Calculations on In2Te2S (space group R3m) with r2SCAN+rVV10 yield a bulk modulus of 28 GPa.
Calculations on Zn₄Al (space group R3̄m) with DFT-r2SCAN yield a volumetric mass density of 6.52 g/cm3, an energy above the convex hull of competing phases of 27 meV per atom, an energy of cohesion of 1.87 eV/atom and a Fermi-level density of states of 0.28 per eV per atom.
Calculations on Mn₆Co₅Ge (space group Cmmm) with phonons alone in PBEsol, with the spins held in order, at 300 K yield an electron-phonon resistivity ρe-ph at T = 300 K of 22.71 μΩ-cm and an electron MFP for e-ph scattering ℓe-ph(300 K) of 11.7 nm.
Calculations on AgCu₂AsTe₄ (space group I4̄) with DFT-r2SCAN yield an E_f of -0.04 eV/atom.
With r2SCAN+rVV10, we obtain for Th₅CoSb₃ (space group P6₃/mcm) a V/N of 27.6 A^3/atom.
Calculations on chalcopyrite silver aluminum telluride with DFT-r2SCAN yield a volumetric mass density of 5.27 g/cm3, an energy above the convex hull of competing phases of -46 meV per atom and an energy of cohesion of 3.19 eV/atom.
With r2SCANh, we obtain for BeSnAsP (space group Cc) a low-frequency dielectric constant of 11.8.
Calculations on ScSbTe₃ (space group Pnma) with r2SCAN+rVV10 yield a low-frequency dielectric constant of 27.0.
With DFT-r2SCAN, we obtain for La₃ZnRhS₇(101̄0) surface (space group P6₃) a valence band maximum below the vacuum level of 6.07 eV.
Calculations on Zn₄V₂O₉ (space group P2₁) with DFT-r2SCAN yield an optical permittivity ε_opt of 4.27, a wavenumber of the lowest optical phonon at the Γ point of 58 1/cm, an ω_max(Γ) with LO–TO splitting of 987 1/cm, a wavenumber of the lowest infrared-active vibration of 58 1/cm and a Δn(0) of 0.502.
Calculations on K2BeSe2 (space group Ibam) with DFT-r2SCAN yield an electron DOS mass of 0.29 m0, a hole DOS mass of 2.85 m0, a minimum CB to CB+1 separation ΔE_min around the CBM of 0.89 eV, a m*e along the lightest axis of 0.28 m0, an electron effective mass in the heaviest direction of 0.32 m0 and a magnitude of the exchange splitting of the conduction band edge of 0.00 eV.
Calculations on chalcopyrite magnesium silicon arsenide (space group I4̄2d) with DD-r2SCANH with spin-orbit coupling yield a calculated bandgap energy of 1.94 eV. Experiment gives it a band gap of 1.83 eV.